Computed values

Compound; Space group; Case; lab value; Method; Remark; Calculated energy band gap [eV]
V2O3(SO4)2; C2/c; -; -; DFT-HSE06; -; 3.63
Cu₂BeGeSe₄; I-4; -; -; DFT-HSE06; -; 1.36
cubic antiperovskite Ba₃AsN; -; -; -; DFT-HSE06; -; 0.68
SrLa2Se4; I-42d; -; -; DFT-HSE06; -; 2.65
Mg₂SnGeN₄; Pc; -; -; an optimally tuned hybrid with spin-orbit coupling; -; 3.44
lizardite (Mg₃Si₂O₅(OH)₄); P31m; -; -; DFT-HSE06; -; 6.28
B2 YIr; Pm-3m; -; -; DFT-r2SCAN; -; 0.00
Ca₄Se₃Cl₂; R-3m; -; -; DFT-HSE06; -; 3.46
Ti₂Nb₃B₆; Cmmm; -; -; DFT-r2SCAN; -; 0.00
Ag₂CuAsSe₄; I-42m; -; -; DFT-HSE06; -; 0.05
LiSb₃O₄Cl₂; Amm2; -; -; DFT-HSE06; -; 2.91
K₂MgH₄; I4/mmm; -; -; DFT-HSE06; -; 4.51
NaSbF6; Fm-3m; -; -; DFT-HSE06; -; 7.71
rutile germania; P4₂/mnm; -; band gap = 4.68 eV (rutile, 10 K, optical absorption); DFT-HSE06; -; 3.74
HgCd₃Se₄; P-43m; -; -; DFT-HSE06; -; 1.06
bayerite Al(OH)3; P21/c; -; -; DFT-HSE06; -; 7.59
SrCa(CO₃)₂; Pmc2₁; -; -; DFT-HSE06; -; 6.79
Ta₃CoAl₂C; Fd-3m; -; -; DFT-r2SCAN; -; 0.00
Na₃LaO₃; Pm-3m; -; -; DFT-HSE06; -; 2.33
CuNi₃O₄; Cmmm; -; -; r2SCAN+U; -; 0.50
In₂SnTe; I-42d; -; -; DFT-HSE06; without spin-orbit coupling; 0.23
Te₁₇Se₁₂; P1; -; -; DFT-HSE06; -; 0.99
K₂SrCd₂O₄; C2/m; -; -; DFT-HSE06; -; 2.73
Ba(OH)Br (barium hydroxybromide); Pnma; -; -; DFT-r2SCAN; -; 5.06
Ba₃ZnO₄; Pnma; -; -; DFT-r2SCAN; -; 3.44
CaPt₄Ge₂; P4₂/mnm; -; -; DFT-r2SCAN; -; 0.00
Ba₆N₃H₂Br; C2/m; -; -; DFT-HSE06; -; 2.08
alpha-CuV2O6; P-1; -; -; r2SCAN+rVV10; -; 1.30
Tl₄SeI₂; Cmce; start: r²SCAN; -; GW (G0W0 from r2SCAN); -; 1.63
NdCu₂Al; P6₃/mmc; -; -; DFT-r2SCAN; 4f levels left out; 0.00
Sm₂CuS; Cmcm; -; -; DFT-HSE06; 4f levels left out; 0.00
Ti4Ni2O; Fd-3m; -; -; DFT-r2SCAN; -; 0.00